{"compound": "Zr3Fe2Rh", "space_group": "P4/mmm", "method": "DFT-PBEsol", "lattice constant a [Å]": 3.173, "c-axis length [Å]": 9.535, "density ρ [g/cm^3]": 8.444, "mean NN distance [Å]": 2.723}
{"compound": "monoclinic Sn4CdPbTe6", "space_group": "P2/m", "system": "at 6 GPa", "method": "DFT-r2SCAN", "lattice constant a [Å]": 7.522, "b-axis length [Å]": 4.338, "c-axis length [Å]": 10.59, "density ρ [g/cm^3]": 7.497, "mean NN distance [Å]": 3.041, "average nearest-neighbor distance at the 6-coordinate Te site [Å]": 3.066}
{"compound": "orthorhombic NaAs3O4I2", "space_group": "Amm2", "method": "DFT-HSE06", "lattice constant a [Å]": 5.167, "b-axis length [Å]": 5.217, "c-axis length [Å]": 13.28, "density ρ [g/cm^3]": 5.248, "mean NN distance [Å]": 2.258, "minimum first-shell coordination distance d_min of O [Å]": 1.928}
{"compound": "tetragonal AgPdK5O2", "space_group": "P4/mmm", "system": "+1% uniaxial strain along [001]", "method": "DFT-HSE06", "lattice constant a [Å]": 5.342, "c-axis length [Å]": 9.387, "density ρ [g/cm^3]": 2.739, "mean NN distance [Å]": 2.590, "minimum first-shell coordination distance d_min of O [Å]": 2.071, "maximum distance from O to its first-shell neighbors [Å]": 2.071}
{"compound": "monoclinic C4MnNS5", "space_group": "C2/c", "system": "at 2 GPa", "method": "rVV10", "lattice constant a [Å]": 12.34, "b-axis length [Å]": 6.824, "c-axis length [Å]": 10.55, "density ρ [g/cm^3]": 2.167, "mean NN distance [Å]": 1.563, "minimum first-shell coordination distance d_min of Mn [Å]": 1.702}
{"compound": "YAu2GaAl", "space_group": "P4/nmm", "system": "-1.6% biaxial strain in the (001) plane", "method": "DFT-r2SCAN", "lattice constant a [Å]": 4.209, "c-axis length [Å]": 10.88, "density ρ [g/cm^3]": 9.980, "mean NN distance [Å]": 2.660, "minimum first-shell coordination distance d_min of Y [Å]": 3.195, "maximum distance from Y to its first-shell neighbors [Å]": 3.482}
{"compound": "orthorhombic NiVSi", "space_group": "Pnma", "method": "DFT-r2SCAN", "lattice constant a [Å]": 5.975, "b-axis length [Å]": 3.492, "c-axis length [Å]": 6.886, "density ρ [g/cm^3]": 6.368, "mean NN distance [Å]": 2.330, "minimum first-shell coordination distance d_min of Si [Å]": 2.243, "lab value": "a = 5.956 Å (powder, Guinier X-ray diffraction, on the paper's own axes)"}
{"compound": "CrRh4NiAl2", "space_group": "P4/mmm", "method": "DFT-PBEsol", "lattice constant a [Å]": 4.154, "c-axis length [Å]": 5.998, "density ρ [g/cm^3]": 9.247, "mean NN distance [Å]": 2.562}
{"compound": "BaFeRhO6", "space_group": "P312", "system": "at 1.5 GPa", "method": "DFT-PBEsol", "remark": "doubtful", "lattice constant a [Å]": 5.061, "c-axis length [Å]": 5.484, "density ρ [g/cm^3]": 5.352, "mean NN distance [Å]": 1.925, "minimum first-shell coordination distance d_min of O [Å]": 1.827, "maximum distance from O to its first-shell neighbors [Å]": 1.924}
{"compound": "tetragonal Al2Cu4NbTi", "space_group": "P4/mmm", "system": "-1% biaxial strain in the (001) plane", "method": "DFT-r2SCAN", "lattice constant a [Å]": 2.814, "c-axis length [Å]": 27.46, "density ρ [g/cm^3]": 6.856, "mean NN distance [Å]": 2.577, "minimum first-shell coordination distance d_min of Ti [Å]": 2.706, "maximum distance from Ti to its first-shell neighbors [Å]": 2.814}
{"compound": "orthorhombic Sn2Ge5Si", "space_group": "Pmm2", "method": "DFT-r2SCAN", "lattice constant a [Å]": 4.150, "b-axis length [Å]": 4.156, "c-axis length [Å]": 11.77, "density ρ [g/cm^3]": 5.145, "mean NN distance [Å]": 2.509}
{"compound": "orthorhombic NiPdPtFe5", "space_group": "Amm2", "system": "+1% biaxial strain in the (001) plane", "method": "DFT-PBEsol", "lattice constant a [Å]": 3.699, "b-axis length [Å]": 7.470, "c-axis length [Å]": 7.116, "density ρ [g/cm^3]": 10.80, "mean NN distance [Å]": 2.556, "minimum first-shell coordination distance d_min of Pt [Å]": 2.550}
{"compound": "rhombohedral Ga2Ru3Mo3", "space_group": "R3m", "method": "DFT-r2SCAN", "lattice constant a [Å]": 4.337, "c-axis length [Å]": 21.25, "density ρ [g/cm^3]": 10.52, "mean NN distance [Å]": 2.626, "minimum first-shell coordination distance d_min of Mo [Å]": 2.601, "maximum distance from Mo to its first-shell neighbors [Å]": 2.703}
{"compound": "trigonal CeAg2N2", "space_group": "P-3m1", "method": "DFT-r2SCAN", "lattice constant a [Å]": 3.630, "c-axis length [Å]": 6.622, "density ρ [g/cm^3]": 8.434, "mean NN distance [Å]": 2.411, "minimum first-shell coordination distance d_min of N [Å]": 2.398, "maximum distance from N to its first-shell neighbors [Å]": 2.431}
{"compound": "rhombohedral Ge3PO4F3", "space_group": "R3", "method": "r2SCAN+rVV10", "lattice constant a [Å]": 11.27, "c-axis length [Å]": 4.495, "density ρ [g/cm^3]": 3.728, "mean NN distance [Å]": 1.727}
{"compound": "orthorhombic Al5Cu6Nb", "space_group": "Cmmm", "method": "DFT-r2SCAN", "remark": "doubtful: the k-mesh, or the interpolation on it, may be too coarse", "lattice constant a [Å]": 4.015, "b-axis length [Å]": 12.23, "c-axis length [Å]": 6.544}
{"compound": "orthorhombic GaAu2Mn", "space_group": "Pmmm", "method": "DFT-PBEsol", "lattice constant a [Å]": 3.540, "b-axis length [Å]": 4.202, "c-axis length [Å]": 4.260, "density ρ [g/cm^3]": 13.59, "mean NN distance [Å]": 2.747}
{"compound": "cubic RhBaSi", "space_group": "P2_13", "method": "DFT-r2SCAN", "lattice constant a [Å]": 6.641, "density ρ [g/cm^3]": 6.085, "mean NN distance [Å]": 2.574, "minimum first-shell coordination distance d_min of Si [Å]": 2.375, "maximum distance from Si to its first-shell neighbors [Å]": 2.375}
{"compound": "BaCa5O6", "space_group": "C2/m", "system": "-1.5% biaxial strain in the (001) plane", "method": "DFT-HSE06", "lattice constant a [Å]": 5.972, "b-axis length [Å]": 10.35, "c-axis length [Å]": 6.080, "density ρ [g/cm^3]": 4.055, "mean NN distance [Å]": 2.352, "minimum first-shell coordination distance d_min of Ca [Å]": 2.308}
{"compound": "trigonal AgAuCl6", "space_group": "P312", "system": "+2.25% biaxial strain in the (0001) plane", "method": "DFT-HSE06", "lattice constant a [Å]": 6.389, "c-axis length [Å]": 5.807, "density ρ [g/cm^3]": 4.186, "mean NN distance [Å]": 2.390, "minimum first-shell coordination distance d_min of Cl [Å]": 2.338, "maximum distance from Cl to its first-shell neighbors [Å]": 2.758}
{"compound": "cubic PtRuP", "space_group": "F-43m", "method": "DFT-r2SCAN", "lattice constant a [Å]": 5.573, "density ρ [g/cm^3]": 12.55, "mean NN distance [Å]": 2.413}
{"compound": "Ni4CuAgIn6", "space_group": "P2/m", "method": "DFT-r2SCAN", "lattice constant a [Å]": 5.258, "b-axis length [Å]": 8.860, "c-axis length [Å]": 5.333, "density ρ [g/cm^3]": 8.354, "mean NN distance [Å]": 2.631, "lattice angle β of the conventional cell [°]": 118.8}
{"compound": "tetragonal ZnCdLa2As2O2", "space_group": "P-4m2", "method": "DFT-PBEsol", "lattice constant a [Å]": 4.126, "c-axis length [Å]": 9.032, "density ρ [g/cm^3]": 6.883, "mean NN distance [Å]": 2.518}
{"compound": "Sc3FeS6", "space_group": "R-3", "system": "spins alternating (0001) planes", "method": "DFT-PBEsol", "lattice constant a [Å]": 10.20, "c-axis length [Å]": 12.63, "density ρ [g/cm^3]": 3.356, "mean NN distance [Å]": 2.354}